{"compound": "ordered Cd0.25Zn0.75Se0.75Te0.25", "space_group": "Cm", "system": "uniaxial [001] strain of +3%", "method": "PBEsol", "mean atomic volume [Å3/atom]": 25}
{"compound": "CaPt2BP", "space_group": "I4mm", "method": "PET-OMat-S (machine-learned potential)", "mean atomic volume [Å3/atom]": 15}
{"compound": "KAlO2", "space_group": "P41212", "method": "r²SCAN+D3(BJ)-ATM", "mean atomic volume [Å3/atom]": 14, "experimental value": "KAlO2 (Pbca): volume 14.35 Å³/atom (300 K, diffraction)"}
{"compound": "Mg2NiAu4 intermetallic", "space_group": "I4/mmm", "method": "PET-OMat-S (machine-learned potential)", "mean atomic volume [Å3/atom]": 18}
{"compound": "WCuNi2 intermetallic", "space_group": "I-4m2", "method": "PET-OMat-S (machine-learned potential)", "mean atomic volume [Å3/atom]": 12}
{"compound": "zirconium molybdenum oxide ZrMo2O8", "space_group": "Pmn2_1", "system": "(001)-plane biaxial strain: -0.8%", "method": "r²SCAN", "mean atomic volume [Å3/atom]": 18, "experimental value": "unstrained ZrMo2O8 (Pmn21): volume 17.87 Å³/atom (diffraction)"}
{"compound": "Zr3SSeTe4", "space_group": "P3m1", "method": "r²SCAN+rVV10", "mean atomic volume [Å3/atom]": 29}
{"compound": "beryllium zinc tin arsenide BeZnSn2As4", "space_group": "I-4", "method": "BEEF-vdW", "mean atomic volume [Å3/atom]": 25}
{"compound": "TaNb2Cu6In3 intermetallic", "space_group": "Cmmm", "method": "PET-OMAD-S (machine-learned potential)", "mean atomic volume [Å3/atom]": 15}
{"compound": "Ta3In intermetallic", "space_group": "P4/mmm", "system": "uniaxial [001] strain of +1.6%", "method": "r²SCAN", "mean atomic volume [Å3/atom]": 19}
{"compound": "Ag2CdSiSeTe3", "space_group": "Cm", "method": "HSE06", "mean atomic volume [Å3/atom]": 30}
{"compound": "rock-salt PbTe", "space_group": "Fm-3m", "system": "uniaxial [110] strain of +1.5%", "method": "r²SCAN+SOC", "mean atomic volume [Å3/atom]": 35, "experimental value": "unstrained PbTe (Fm-3m): volume 29.18 Å³/atom (diffraction)"}
{"compound": "Mn2Al intermetallic", "space_group": "I4/mcm", "method": "PET-OMat-S (machine-learned potential)", "remark": "not the ground state", "mean atomic volume [Å3/atom]": 13}
{"compound": "MgZrGa2", "space_group": "P4/mmm", "method": "r²SCAN", "mean atomic volume [Å3/atom]": 18}
{"compound": "thallium vanadium oxide Tl3VO4", "space_group": "Imm2", "system": "uniaxial [100] strain of +0.75%", "method": "MACE-MPA-0 (machine-learned potential)", "mean atomic volume [Å3/atom]": 22}
{"compound": "Mg6Zn3Cd", "space_group": "Cm", "method": "PET-MAD-S 1.6 (machine-learned potential)", "mean atomic volume [Å3/atom]": 20}
{"compound": "lanthanum cadmium tin germanide LaCd2SnGe", "space_group": "I4mm", "method": "r²SCAN-L", "mean atomic volume [Å3/atom]": 25}
{"compound": "TiIrGeSi", "space_group": "P4mm", "method": "PET-OMat-S (machine-learned potential)", "mean atomic volume [Å3/atom]": 15}
{"compound": "MgYAl intermetallic", "space_group": "P6_3/mmc", "method": "MACE-MPA-0 (machine-learned potential)", "mean atomic volume [Å3/atom]": 23}
{"compound": "tantalum copper germanide TaCuGe", "space_group": "P6_3/mmc", "method": "HSE06", "mean atomic volume [Å3/atom]": 15}
{"compound": "strontium gold silicide Sr2Au3Si", "space_group": "Pmm2", "method": "PET-OMAD-S (machine-learned potential)", "mean atomic volume [Å3/atom]": 24}
{"compound": "SrMgS2O8", "space_group": "R-3", "system": "(0001)-plane biaxial strain: +1.5%", "method": "HISS", "mean atomic volume [Å3/atom]": 12}
{"compound": "Ti2GeO", "space_group": "R3m", "method": "LDA+U", "mean atomic volume [Å3/atom]": 13}
{"compound": "NbZn6Sn intermetallic", "space_group": "P4/mmm", "method": "MACE-MPA-0 (machine-learned potential)", "mean atomic volume [Å3/atom]": 17}